formula	symmetry	case	experiment	theory	remark	result
melilite-type Ca₂MgSi₂O₇	-	-	formation enthalpy = -3864.8 kJ/mol (akermanite, 298 K)	DFT-HSE06	-	enthalpy of formation -3.1 eV per atom
tetragonal Cu₂ZnSnSe₄	I4̄2m	-	Cu2ZnSnSe4 (I-4): highest zone-centre phonon = 236 cm⁻¹ (powder, Raman)	DFT (LDA)	without LO-TO splitting	highest-frequency Γ mode without LO–TO splitting 230 cm-1
TmPO4	I41/amd	-	highest zone-centre phonon = 1061 cm⁻¹ (295 K, micro-Raman)	DFT-HSE06	without LO-TO splitting	highest-frequency Γ mode without LO–TO splitting 1083 cm-1
orthorhombic perovskite TmFeO₃	-	-	-	PBE0	4f levels left out	calculated min. direct gap 4.43 eV
monoclinic LuCd₄O(BO₃)₃	Cm	-	-	HSEsol	-	enthalpy of formation -2.2 eV per atom
hexagonal Laves phase GdRu₂	-	-	a = 5.276, c = 8.904 Å (MgZn2 type (C14))	rVV10	-	a-axis lattice constant 5.315 Å; unit-cell edge length c 9.070 Å
orthorhombic Cs₂CdGe₃S₈	P2₁2₁2₁	-	a = 7.419, b = 12.51, c = 17.084 Å (293 K, diffraction, on the paper's own axes)	HSE06+D3	-	a-axis lattice constant 7.371 Å; lattice parameter b 12.079 Å; unit-cell edge length c 16.964 Å
monoclinic KPb₂Cl₅	P2₁/c	-	-	revTPSS	it relaxed far from the starting structure	enthalpy of formation -1.4 eV per atom
monoclinic Cs₃Nb₂AsSe₁₁	Cc	-	-	revPBE	-	a-axis lattice constant 16.005 Å; lattice parameter b 15.077 Å; unit-cell edge length c 10.880 Å; unit-cell angle β 95.51 deg
monoclinic SnGeS₃	P2₁/c	-	volume = 24.47 Å³/atom (diffraction)	DFT-r2SCAN	-	cell volume per atom 27 Å^3/atom
antiferroelectric orthorhombic PbHfO₃	-	-	-	BLYP	-	single-crystal elastic constant C33 220 GPa; single-crystal elastic constant C44 69.7 GPa; single-crystal elastic constant C66 68.4 GPa
orthorhombic PdSe₂	-	at the r2SCAN geometry	-	evGW0	-	calculated min. direct gap 1.48 eV
monoclinic Ba₂CuTeO₆	C2/m	-	-	B3LYP	it relaxed far from the starting structure; in its own antiferromagnetic order	total magnetic moment per atom 0.0 μ_B/atom
rock salt YbS	-	-	zone-centre LO phonon = 272 cm⁻¹ (IR)	DFT-PBEsol	the same as its TO mode, since it is a metal in this method	ν_LO(Γ) 241 cm-1
antifluorite Mg₂Sn	Fm3̄m	-	a = 6.762 Å (antifluorite)	DFT (LDA)	-	a-axis lattice constant 6.663 Å
monoclinic Ga₂S₃	-	-	Ga2S3 (γ, F-43m): zone-centre TO phonon = 9.45 THz, or 315 cm⁻¹ (298 K, infrared reflectivity)	r²SCAN0	the highest polar mode's	Γ-point TO mode frequency 421 cm-1